First-principles data

Within GW (G₀W₀@PBE), halite (NaCl) (+1.6% axial strain in the [110] direction) is found to have a calculated band gap of 7.99 eV. Experiment gives unstrained NaCl (Fm-3m) a band gap of 8.81 eV.

Within PW91, TiAgAl2 [P4/mmm] is found to have a near-Fermi-level density of states (DOS, window half-width ≈ 0.2 eV) of 0.495 states/eV per atom and an average band velocity magnitude at EF of 4.526 10⁵ m/s.

Within DFT (r2SCAN), MgCNi3 [Pm-3m, cubic] is found to have a near-Fermi-level density of states (DOS, window half-width ≈ 0.2 eV) of 0.839 states/eV per atom, an orientationally averaged unscreened plasma frequency of 3.454 eV and a ⟨ρλ⟩ (orientational average) of 11.13 10⁻¹⁶ Ω m². Measurements on it find a plasma energy of 2.11 eV (polycrystal, 300 K, Drude-Lorentz fit to infrared conductivity).

InAl2P3 [I-4m2, tetragonal] was studied in GFN1-xTB (tight binding), where its average volume per atom equals 23.1 Å3/atom.

Within PBE0, wurtzite SiC (at 5 GPa) is found to have a calculated band gap of 3.95 eV. As measured, SiC (2H, P63mc) at ambient pressure has a band gap of 3.33 eV (indirect, exciton gap).

ScAg2 [I4/mmm, tetragonal] was studied in DFT (PBEsol), where its near-Fermi-level density of states (DOS, window half-width ≈ 0.2 eV) equals 0.394 states/eV per atom, its average band velocity magnitude at EF equals 5.190 10⁵ m/s, its Voigt–Reuss–Hill shear modulus equals 41.69 GPa, its Young's modulus E in the Hill approximation equals 110.4 GPa, its stiffness matrix element C11 equals 125.8 GPa and its stiffness matrix element C12 equals 104.2 GPa.

Within DFT (PBEsol), Al2SbP [P3m1] (remark: without LO-TO splitting) is found to have a maximum zone-center phonon frequency (no LO-TO splitting) of 411 1/cm.

Within GW (G₀W₀@PBE), zinc-blende AlAs [F-43m, cubic] is found to have a calculated smallest valence-to-conduction band gap at the same k-point of 2.996 eV. Experimentally, it has a smallest direct gap of 3.0 eV (298 K).

TlInS2-II was studied in DFT (PBEsol), where its enthalpy of formation equals -0.54 eV per atom.

alpha-GeTe (-2% axial strain in the [1-100] direction) was studied in DFT (PBEsol), where its Voigt–Reuss–Hill shear modulus equals 33.88 GPa, its Young's modulus E in the Hill approximation equals 81.28 GPa, its total energy per atom referenced to zero strain equals 2.609 meV per atom, its σ (uniaxial, tension positive) equals -1.577 GPa, its Hill-averaged Poisson ratio equals 0.200 and its speed of sound (longitudinal, polycrystalline) equals 3.758 km s⁻¹. In the lab, unstrained GeTe (R3m) shows a shear modulus of 23.4 GPa (ultrasonic pulse-echo time of flight), a Young's modulus of 50.9 GPa (resonant ultrasound spectroscopy at room temperature), a Poisson's ratio of 0.27 (resonant ultrasound spectroscopy at room temperature) and a longitudinal speed of sound of 2.98 km/s (polycrystal, 300 K, resonant ultrasound).

Within DFT (PBEsol), CaCN2 [R-3m, rhombohedral] (+1.5% axial strain in the [0001] direction) is found to have an average volume per atom of 14.3 Å3/atom. As measured, unstrained CaCN2 (R-3m) has a volume of 14.54 Å³/atom (diffraction).

zinc-blende ZnO (+2.4% [110] uniaxial strain, lateral dimensions fixed) was studied in DFT (PBEsol), where its calculated band gap equals 0.56 eV. Experiment gives unstrained ZnO (zinc blende, F-43m) a band gap of 3.27 eV.